Formula; Symmetry; System; Theory; Remark; Result; expt.
ordered W0.5Mo0.5N; P-6m2; on the lattice of TiMoN2; PBEsol; -; "ab-plane electron-phonon resistivity at 300 K 21.34 uOhm cm; ρph(300 K) along c 14.48 uOhm cm; λep 1.163; electron mean free path at 300 K 3.194 nm"; -
Ti3W3Al2; R32; -; PBEsol; doubtful; "ab-plane electron-phonon resistivity at 300 K 160.3 uOhm cm; ρph(300 K) along c 171.9 uOhm cm; λep 1.169; electron mean free path at 300 K 1.026 nm"; -
titanium tin carbide MAX phase; -; -; r2SCAN; -; "ab-plane electron-phonon resistivity at 300 K 11.29 uOhm cm; ρph(300 K) along c 28.00 uOhm cm; λep 0.270; electron mean free path at 300 K 9.909 nm"; -
AlB2-type scandium diboride; P6/mmm; -; r2SCAN; -; "ab-plane electron-phonon resistivity at 300 K 8.458 uOhm cm; ρph(300 K) along c 9.354 uOhm cm; λep 0.319; electron mean free path at 300 K 13.48 nm"; resistivity = 55 μΩ cm (293 K, approximate, read from a figure)
AgLi; I4_1/amd; -; PBEsol; -; "ab-plane electron-phonon resistivity at 300 K 7.377 uOhm cm; ρph(300 K) along c 4.591 uOhm cm; λep 0.254; electron mean free path at 300 K 17.99 nm"; -
HfTaCN; P4/mmm; -; PBEsol; -; "ab-plane electron-phonon resistivity at 300 K 15.18 uOhm cm; ρph(300 K) along c 15.41 uOhm cm; λep 0.759; electron mean free path at 300 K 4.957 nm"; -
alpha-zirconium; P6_3/mmc; +2% biaxial strain in the (0001) plane; PBEsol; doubtful; ab-plane electron-phonon resistivity at 300 K 56.15 uOhm cm; unstrained Zr (hexagonal, P63/mmc): resistivity = 40 μΩ cm (273 K)
AlZrC2; R-3m; on the lattice of HfZrC2; PBEsol; -; "ab-plane electron-phonon resistivity at 300 K 28.27 uOhm cm; ρph(300 K) along c 44.92 uOhm cm; λep 0.877; electron mean free path at 300 K 3.116 nm"; -
ZrWAlC; P6_3mc; on the lattice of NbWAlC; PBEsol; -; "ab-plane electron-phonon resistivity at 300 K 20.74 uOhm cm; ρph(300 K) along c 104.5 uOhm cm; λep 0.429; electron mean free path at 300 K 6.540 nm"; -
Zr2Ag; I4/mmm; -; PBEsol; -; "ab-plane electron-phonon resistivity at 300 K 30.32 uOhm cm; ρph(300 K) along c 22.16 uOhm cm; λep 0.423; electron mean free path at 300 K 6.026 nm"; -
NaAlSi; P4/nmm; -; r2SCAN; doubtful; "ab-plane electron-phonon resistivity at 300 K 100.6 uOhm cm; ρph(300 K) along c 3365 uOhm cm; λep 0.311; electron mean free path at 300 K 9.199 nm"; resistivity = 1660 μΩ cm (tetragonal anti-PbFCl type, in the basal plane, 300 K, electrical transport), resistivity = 19700 μΩ cm (tetragonal anti-PbFCl type, along c, 300 K, electrical transport)
AlB2-type magnesium diboride; -; +1.6% uniaxial strain along [0001], other dimensions held; r2SCAN; -; "ab-plane electron-phonon resistivity at 300 K 7.104 uOhm cm; ρph(300 K) along c 7.185 uOhm cm; λep 0.706; electron mean free path at 300 K 17.29 nm"; "unstrained MgB2 (AlB2 type, P6/mmm): resistivity = 10 μΩ cm (300 K, clean sample); unstrained MgB2 (P6/mmm): resistivity = 14.4 μΩ cm (polycrystal, 300 K, fully dense, minor MgO, four-probe), electron–phonon coupling constant = 0.9 (by McMillan's formula, from measured Tc and average phonon energy, mu* = 0.1 assumed)"